* monoclinic Cu$_3$NCl$_2$I [Pm]: r2SCAN meta-GGA density of states within about 0.2 eV of the Fermi level 0.485 states/eV per atom, spin polarisation near the Fermi level -19.40 %, largest spin moment on one atom 0.343 μB
* orthorhombic germanium monoselenide, (001) in-plane biaxial strain of -0.5%: r2SCAN+rVV10 (remark: without LO-TO splitting) highest zone-center phonon frequency 237 cm-1; vs observed: unstrained GeSe (gamma, hexagonal layered, P63mc): highest zone-centre phonon 269 cm⁻¹ (Raman spectroscopy)
* Cd2In2O5 [R3m]: DFT (PBEsol) elastic constant C44 22.60 GPa, Poisson's ratio (Hill average) 0.405, longitudinal speed of sound in a polycrystal 4.974 km/s, transverse speed of sound in a polycrystal 1.987 km/s, elastic Debye temperature 274.1 K
* monoclinic Zn$_2$CdHgS$_3$Se [Pm]: r2SCAN meta-GGA formation energy -0.7 eV/atom
* orthorhombic Zr$_3$Ti$_5$N$_4$ [Imm2]: r2SCAN meta-GGA volume 14 Å³/atom
* Y6ZnHg3In2 [I4mm]: DFT-LDA density of states within about 0.4 eV of the Fermi level 0.821 states/eV per atom
* wurtzite gallium(III) nitride, (10$\bar{1}$0) in-plane biaxial strain of -2%: PET-OMat-S (machine-learned potential) energy relative to the unstrained cell 11.25 meV/atom, mean in-plane stress, positive in tension -7.734 GPa
* triclinic CuAgZnSiSTe$_3$ [P1]: HSE06 hybrid DFT calculated smallest direct gap 1.158 eV
* anti-PbCl2-type rubidium telluride: DFT-LDA volume 41 Å³/atom
* monoclinic VPt$_2$Se$_4$Te$_2$ [C2/m]: r2SCAN+rVV10 formation energy -0.5 eV/atom
* tetragonal Al$_3$N$_2$P [I$\bar{4}$m2]: HISS calculated smallest direct gap 2.014 eV, shear modulus (Hill average) 88.67 GPa, Young's modulus (Hill average) 225.1 GPa, elastic constant C11 315.3 GPa, elastic constant C12 60.21 GPa, elastic constant C13 132.8 GPa
* Y3ScC2 [R-3m]: MS-B86bl formation energy -0.4 eV/atom
* rhombohedral Cd$_2$Hg$_2$SeTe$_3$ [R3m]: DFT (PBEsol) lowest optical phonon at the zone centre (negative if imaginary) 18.98 cm⁻¹, mean lattice thermal conductivity at 300 K 1.584 W/(m K), lattice thermal conductivity across the c axis at 300 K 1.827 W/(m K), mean lattice thermal conductivity at 300 K with a single isotope of each element 1.593 W/(m K)
* triclinic Al$_4$Se$_4$BrClI$_2$ [P1]: MACE-MPA-0+D3(BJ) (machine-learned potential) bulk modulus 14 GPa
* Ca3Mg3La4 [P2/m]: DFT (PBEsol) (remark: doubtful: the cell and its end members may not have kept one structure) energy of mixing from Ca3La2 and Mg3La2 in the R-3m structure -54.13 meV/atom
* orthorhombic TaZrMo$_2$P$_4$ [Amm2]: PET-OMat-S (machine-learned potential) shear modulus (Hill average) 107.0 GPa, Young's modulus (Hill average) 267.1 GPa, Poisson's ratio (Hill average) 0.248, longitudinal speed of sound in a polycrystal 6.426 km/s, transverse speed of sound in a polycrystal 3.721 km/s, elastic Debye temperature 490.1 K
* tetragonal LuLi$_2$GaS$_4$ [I$\bar{4}$]: PET-OMat-S (machine-learned potential) formation energy -1.3 eV/atom
* TaMoCo6 [P4/mmm]: DFT (PBEsol) bulk modulus 283 GPa
* Ti3S2Te4 [P3m1], at 6 GPa: HISS density of states within about 0.2 eV of the Fermi level 0.240 states/eV per atom
* Zr2Mo [P-3m1], on the lattice of Ta2Mo: DFT (PBEsol) resistivity times mean free path, ρλ (along c) 6.899 10⁻¹⁶ Ω m²
* L10 MnPd [P4/mmm], +2% uniaxial strain along [001]: HSE06 hybrid DFT calculated band gap 0.0 eV
* trigonal CdTiTeO$_6$ [P312]: DFT (PBEsol) elastic constant C33 132.7 GPa, elastic constant C44 33.97 GPa, Poisson's ratio (Hill average) 0.330, longitudinal speed of sound in a polycrystal 5.671 km/s, transverse speed of sound in a polycrystal 2.855 km/s, elastic Debye temperature 413.1 K
* rhombohedral KRhSe$_2$ [R$\bar{3}$m]: r2SCAN meta-GGA density 5.443 g/cm³, mean distance to the nearest neighbour 2.709 Å, lattice constant a 3.854 Å, lattice constant c 21.34 Å, mean distance from the K site to its 6 nearest neighbours 3.231 Å
* CuScTe2 [I-42d]: HISS mean electron effective mass 0.96 m_e
* Sc3Hf2AlRh6 [Immm], -3.6% biaxial strain in the (010) plane: DFT (PBEsol) volume 16 Å³/atom
* trigonal Hf$_6$CO$_2$ [P$\bar{3}$1m]: MACE-MPA-0 (machine-learned potential) bulk modulus 173 GPa
* cubic cuprous nitride: rev-vdW-DF2 lowest optical phonon at the zone centre (negative if imaginary) 105.7 cm⁻¹
* tetragonal CuAlSnSe$_4$ [I$\bar{4}$]: PET-OMat-S (machine-learned potential) lowest optical phonon at the zone centre (negative if imaginary) 63.37 cm⁻¹, mean lattice thermal conductivity at 300 K 3.987 W/(m K), lattice thermal conductivity across the c axis at 300 K 3.651 W/(m K), lattice thermal conductivity along the c axis at 300 K 4.658 W/(m K), mean lattice thermal conductivity at 300 K with a single isotope of each element 4.044 W/(m K)
* trigonal Hf$_2$GeN$_4$ [P$\bar{3}$m1]: r2SCAN meta-GGA density 8.411 g/cm³, mean distance to the nearest neighbour 1.922 Å, lattice constant a 3.535 Å, lattice constant c 8.858 Å, mean distance from the Ge site to its 2 nearest neighbours 1.690 Å
* Sr2Ag2NiO2Se2 [I4/mmm]: PET-OMat-S (machine-learned potential) volume 19 Å³/atom
* monoclinic In$_2$AlGaSe$_4$ [Cm]: r2SCAN meta-GGA mean electron effective mass 0.27 m_e
* rhombohedral CsSr$_2$O$_6$I [R$\bar{3}$]: r2SCAN+D4 mean electron effective mass 0.56 m_e